- Ga2 In6 S5 Se3, 2D sheet: DFT-PBEsol (remark: doubtful) electron affinity χ 4.38 eV
- C40 NbSi2 [P6222], (0001) surface, 8.8 Å film: DFT (LDA) (remark: doubtful: it includes the strain energy of another functional's geometry) surface energy per unit area 2.56 J/m²
- vanadium aluminium carbide MAX phase, substitutional Cl on the C site, 12.5% Cl: DFT (r2SCAN) density of states within about 0.4 eV of the Fermi energy 0.590 states/eV per atom
- Ba6SiGeI4 [Fdd2]: HSE06@PBE calculated smallest direct gap 0.706 eV
- Mg1 Se2 Zn1, (11-20) surface slab, about 8 Å thick, with Te for the outermost Se: revPBE electron affinity χ 3.34 eV
- 1T-PtSe2 [P-3m1], neutral Se vacancy, under -2% of biaxial strain in the (0001) plane, 27-atom cell, Se-rich: DFT-PBE (remark: doubtful: it includes the strain energy of another functional's geometry) energy of formation 1.60 eV
- NiZnSn8 [C222], (100) surface, 6.5 Å film: DFT-PBE surface energy per unit area 0.33 J/m²
- Ge1 Ru2 Si1, (100) surface slab, about 10 Å thick: HSEsol calculated E_gap 0.00 eV
- Mg3ZnO4 [Pm], neutral Zn-on-Mg antisite (site 2 of 3), 32-atom cell: DFT-PBEsol mean outward relaxation of the nearest neighbours around the defect 0.011 angstrom, largest atomic shift in the host crystal 0.033 angstrom
- Sr2LaRuO6 [R-3], neutral Sr vacancy, 30-atom cell, from the pure elements: MACE-MPA-0 (machine-learned potential) (remark: not the ground state) energy of formation 5.77 eV
- TiO2(B) [C2/m], (110) surface, 3.6 Å film: HSEsol calculated E_gap 4.75 eV [observed: TiO2 (TiO2 (B), C2/m): band gap = 3.0 eV (n-type)]
- Cd1 Mg3 S1 Se1 Te2 [Pmm2]: DFT-PBEsol volume 28.9 Å^3/atom
- CdCl2-type cadmium dibromide [R-3m], 2D sheet, 3 layers: PET-MAD-S 1.6+D3(BJ) (machine-learned potential) energy of cleavage 0.25 J/m²
- Al2PAs [Pmn21], (110) surface, 10.2 Å film: DFT-PBE electron affinity χ 3.60 eV
- (11-20)-oriented Bi1 Na1 Se2 surface [R3m], 9.8 Å film: DFT-PBEsol calculated E_gap 1.34 eV
- BAl3P2As2 [P3m1], neutral Al-on-As antisite (next to 1 Al and 3 B), 32-atom cell, from the pure elements: DFT (r2SCAN) energy of formation 2.06 eV
- GeSi5 [Imm2]: DFT-PBE a 3.898 angstrom, b-axis lattice constant 11.69 angstrom, length of lattice vector c 5.507 angstrom, crystal density 2.821 g cm⁻³, mean nearest-neighbour (NN) spacing 2.374 angstrom, closest contact distance among atoms other than hydrogen 2.366 angstrom
- Sb2 Se1 Te2 [R3m], 2D sheet, 2 layers: HSE06@PBE calculated E_gap 0.60 eV [observed: bulk Sb2 Se1 Te2 (alloy, R-3m): band gap = 0.24 eV (300 K, infrared transmission)]
- Cs2InBiBr5Cl [I4mm]: DFT-PBE volume 42.0 Å^3/atom
- Ag1 Al1 [P-3m1]: WC (remark: doubtful: it includes the strain energy of another functional's geometry) formation energy per atom -0.03 eV atom⁻¹
- tetragonal LiErO2: hybrid DFT (HSE06) calculated E_gap 5.35 eV
- (110)-oriented C2 Ta1 V1 surface [P4/mmm], 8.6 Å film: revPBE+SOC density of states within about 0.2 eV of the Fermi energy 0.514 states/eV per atom
- Ge1 S2 Se4 Sn3 Te2, 2D sheet: PW91 density of states within about 0.4 eV of the Fermi energy 0.233 states/eV per atom
- antimony(III) sulfide [Pnma], 2D sheet, 2 layers: PBE+D3 ionization potential 5.21 eV
- rhombohedral KNbO3 [R3m], Ru substituting for Nb, 1 in 7: PW91 (remark: doubtful: it includes the strain energy of another functional's geometry) ΔE_sub 7.11 eV
- BaSiN2 [Cmce], (001) surface, 7.6 Å film: DFT-PBE ionization potential 2.86 eV
- MnP-type NiSi [Pnma], (100) surface, 10.2 Å film: MACE-MPA-0 (machine-learned potential) surface energy per unit area 2.04 J/m²
- Ga2PAs [Pmn21], (100) surface, 5.9 Å film: HSE06@PBE ionization potential 5.56 eV
- Mo1 S2 Se2 W1 [P3m1]: DFT (LDA) calculated width of the largest electronic gap close to EF 0.554 eV, calculated HOMO-LUMO energy gap ΔEHL 0.554 eV [observed: Mo1 S2 Se2 W1 (alloy, P63/mmc): optical gap = 1.74 eV (nanostructure, UV-Vis absorbance)]
- Sr3SnHfTiO9 [Amm2]: MACE-MPA-0+D3(BJ) (machine-learned potential) volume 13.2 Å^3/atom
- Hf1 S2 Te2 Zr1 [P3m1]: DFT (LDA) density of states within about 0.4 eV of the Fermi energy 0.231 states/eV per atom
- Cr1 F6 Li2 [P42/mnm]: DFT-PBEsol a 4.578 angstrom, length of lattice vector c 8.840 angstrom